Ba2PtAuAs2 (P-6m2, No. 187), biaxial ε∥ = +1.5%, (11-20) plane; PBEsol; electronic DOS in a window of about ±0.2 eV centered on the Fermi energy: 0.348 states/eV per atom
tetragonal CuZr2; revTPSS; electronic DOS in a window of about ±0.2 eV centered on the Fermi energy: 0.590 states/eV per atom; mean Fermi velocity ⟨vF⟩: 4.123 10⁵ m/s
Ta2Ru2CN3 (P3m1, No. 156); SCAN; electronic DOS in a window of about ±0.2 eV centered on the Fermi energy: 0.570 states/eV per atom
face-centered cubic Ni; PW91; electronic DOS in a window of about ±0.2 eV centered on the Fermi energy: 1.595 states/eV per atom; mean Fermi velocity ⟨vF⟩: 2.915 10⁵ m/s; degree of spin polarisation around EF: -78.67 %; largest on-site spin moment: 0.642 μ_B [experiment: ordered moment = 0.62 μB (for Ni, neutron scattering)]
rock-salt CoO (Fm-3m), on the lattice of FeO; r2SCAN; electronic DOS in a window of about ±0.2 eV centered on the Fermi energy: 1.889 states/eV per atom; mean Fermi velocity ⟨vF⟩: 0.851 10⁵ m/s; degree of spin polarisation around EF: -99.95 %; largest on-site spin moment: 2.645 μ_B [experiment: unstrained CoO (NaCl type, Fm-3m): ordered moment = 3.8 μB (for Co, extrapolated to 0 K)]
SrZn2Ge2 (I4/mmm, No. 139), at 0.5 GPa; BLYP; electronic DOS in a window of about ±0.2 eV centered on the Fermi energy: 0.252 states/eV per atom
SnMoTe4 (P-6m2, No. 187); RPBE; electronic DOS in a window of about ±0.2 eV centered on the Fermi energy: 0.386 states/eV per atom
TaNbWC3 (P3m1, No. 156), [0001] axis strained by -2.25%, remaining dimensions unchanged; PBEsol; electronic DOS in a window of about ±0.2 eV centered on the Fermi energy: 0.370 states/eV per atom; energy relative to the unstrained structure: 10.44 meV/atom; stress along the uniaxial loading direction (positive for tension): -13.43 GPa
NiCuAl2 (P2/m); PBE; electronic DOS in a window of about ±0.2 eV centered on the Fermi energy: 0.360 states/eV per atom; mean Fermi velocity ⟨vF⟩: 6.721 10⁵ m/s
Co3PbN (Pm-3m, No. 221); WC; electronic DOS in a window of about ±0.2 eV centered on the Fermi energy: 0.953 states/eV per atom; degree of spin polarisation around EF: -23.33 %; largest on-site spin moment: 0.930 μ_B
LaAg2In (Fm-3m, No. 225), biaxial ε∥ = -1.5%, (110) plane; r2SCAN; electronic DOS in a window of about ±0.2 eV centered on the Fermi energy: 0.370 states/eV per atom; mean Fermi velocity ⟨vF⟩: 6.420 10⁵ m/s; energy relative to the unstrained structure: 3.349 meV/atom; mean in-plane stress (negative in compression): -1.560 GPa
WNbCSi (R3m, No. 160); PBEsol; electronic DOS in a window of about ±0.2 eV centered on the Fermi energy: 0.775 states/eV per atom; mean Fermi velocity ⟨vF⟩: 4.026 10⁵ m/s